Computed values

Compound	Space group	System	Functional	Theoretical band gap [eV]	measured
CaLa2Ni2	P2/m, #10	-	vdW-DF-cx	0.00	-
AuNO2F6	P2/m, #10	0.5 GPa	HSE06+D3(BJ)	4.33	-
Sr2SnSiO6	P21, #4	-	hybrid DFT (HSE06)	4.38	-
Ag3NbSeTe3	R3m, #160	using the K3NbSeTe3 cell parameters	r2SCAN+D3(BJ)	1.24	-
HgZn2S3	Imm2	-	WC	0.92	-
Sn2TiO4	P-3m1, #164	-	GW (G0W0 from HSE06)	2.97	Sn2TiO4 (P42/mbc): optical gap 1.5 eV (roughly, the onset of the photovoltage, at an unstated temperature, by surface photovoltage spectroscopy, on a powder)
TaMoRu3Rh3	P-6m2, #187	-	hybrid DFT (HSE06)	0.00	-
indium monoselenide	Pnnm, #58	using the InS cell parameters	r2SCAN50	3.96	unstrained InSe (phase not stated): band gap 1.3 eV (298 K, direct, bulk)